## Pb2CGe (P6_3mc)
DFT (PBEsol) results
mean atomic volume: 24.6 Å³ per atom

## VSe2 (vanadium diselenide) (R3m), at 2 GPa
HSE06+D3(BJ) results
mean atomic volume: 18.1 Å³ per atom

## alpha-quartz SiO2 (P3221)
DFT-LDA results
mean atomic volume: 12.3 Å³ per atom
experimental value: volume 12.58 Å³/atom (diffraction)

## HfZrNi4Cu6 (Immm)
PET-OMat-S (machine-learned potential) results
mean atomic volume: 13.3 Å³ per atom

## Al4InNAs4 (Imm2)
r2SCAN+rVV10 results
mean atomic volume: 20.7 Å³ per atom

## WCo (Pmma), +1.5% biaxial strain in the (001) plane
PET-MAD-S 1.6 (machine-learned potential) results
mean atomic volume: 13.1 Å³ per atom

## YScCd (I4mm)
hybrid DFT (HSE06) results
mean atomic volume: 26.1 Å³ per atom

## TiPtGa (P6_3/mmc)
optB86b-vdW results
mean atomic volume: 15.2 Å³ per atom

## Zr2CuAl (I4/mmm)
DFT (r2SCAN) results
mean atomic volume: 18.3 Å³ per atom

## Fr4CuBr3 (Cmmm)
vdW-DF2 results
mean atomic volume: 54.4 Å³ per atom

## W2Mo2Se7S (P1)
PET-OMat-S+D3(BJ) (machine-learned potential) results
mean atomic volume: 19.5 Å³ per atom

## CoPS (cobalt phosphosulfide) (Pmn2_1), +2% uniaxial strain along [100]
DFT-LDA results
mean atomic volume: 13.0 Å³ per atom

## PdNiAuIn (Pmmm)
rev-vdW-DF2 results
mean atomic volume: 15.7 Å³ per atom

## Cs2MgPbSe4 (I-42m)
PET-OMAD-S (machine-learned potential) results
mean atomic volume: 32.4 Å³ per atom

## TiAgAl5 (P4/mmm)
DFT (r2SCAN) results
mean atomic volume: 16.9 Å³ per atom

## Te (tellurium) (Pm-3m), at 4.5 GPa
hybrid DFT (HSE06) results
mean atomic volume: 29.5 Å³ per atom
experimental value: Te (P3121) at ambient pressure: volume 34.00 Å³/atom (diffraction)